Calculations on ThSiO4 in I41/amd with r2SCAN+rVV10 yield a calculated energy band gap of 5.61 eV.
With HSE06, we obtain for CuAuSc2O4 in R-3m a calculated energy band gap of 3.10 eV.
Calculations on Zn$_{2}$OF$_{2}$ in P$\bar{3}$m1 with HSE06 yield a calculated energy band gap of 4.13 eV.
Calculations on half-Heusler HfCoSb with HSE06 yield a calculated energy band gap of 1.50 eV.
Calculations on Al(OH)$_{2}$Cl·2H$_{2}$O in C2/c with r2SCAN+rVV10 yield a calculated energy band gap of 5.79 eV.
With HSE06, we obtain for NaTaN$_{2}$ in R$\bar{3}$m a calculated energy band gap of 2.25 eV.
Calculations on fluorite-type HgF$_{2}$ with r²SCAN yield a calculated energy band gap of 1.50 eV.
Calculations on α-Zn$_{2}$V$_{2}$O$_{7}$ with HSE06 yield a calculated energy band gap of 4.03 eV.
Calculations on Ba2MgBi2 in Ibam with HSE06 yield a calculated energy band gap of 1.06 eV.
With r²SCAN, we obtain for Mg$_{2}$PtZn in Fm$\bar{3}$m a calculated energy band gap of 0.00 eV.
With r²SCAN, we obtain for Y3PdAg2In3 in P-62m a calculated energy band gap of 0.00 eV.
With r2SCAN+rVV10, we obtain for AcZn$_{3}$P$_{3}$ in Pnma a calculated energy band gap of 0.42 eV.
Calculations on RbLuO$_{2}$ in R$\bar{3}$m with GW (G0W0 from r2SCAN) yield a calculated energy band gap of 5.82 eV.
Calculations on K$_{5}$Na(IO$_{3}$)$_{6}$ in P3 with G0W0 with spin-orbit coupling yield a calculated energy band gap of 5.08 eV.
Calculations on K$_{3}$AlO$_{3}$ in C2/m with r²SCAN yield a calculated energy band gap of 3.65 eV.
Calculations on PbI2 in P-3m1 with HSE06+D3 yield a calculated energy band gap of 2.80 eV. Experimentally, it has a band gap of 2.3 eV.
Calculations on monoclinic GaAlO3 in C2/m with HSE06 yield a calculated energy band gap of 5.14 eV. In experiments on GaAlO3 (alloy, R-3c), the band gap is 6.45 eV (film, XPS energy-loss onset).
Calculations on Th4H3(NH2)N4 in P1 with r2SCAN+rVV10 yield a calculated energy band gap of 2.22 eV.
With r²SCAN, we obtain for CeAc2O5 in R-3m a calculated energy band gap of 2.12 eV.
Calculations on rutile (TiO$_{2}$) with HSE06 yield a calculated energy band gap of 3.44 eV. When it is measured, the band gap is 3.0 eV (rutile, direct).
With r²SCAN, we obtain for Ba2RhIr3 in R-3m a calculated energy band gap of 0.00 eV.
With HSE06, we obtain for Bi$_{5}$VO$_{8}$(AsO$_{4}$)$_{2}$ in P2 a calculated energy band gap of 2.35 eV.
With r²SCAN, we obtain for ilmenite MgSnO$_{3}$ a calculated energy band gap of 3.53 eV. When MgSnO3 (phase not stated) is measured, the optical gap is 3.38 eV (film, direct allowed, spray-deposited from 1:1 Mg:Sn solution, annealed at 500 C, Tauc plot).
With GW (G0W0 from r2SCAN), we obtain for ZrP2O7 in Pnnm a calculated energy band gap of 7.64 eV.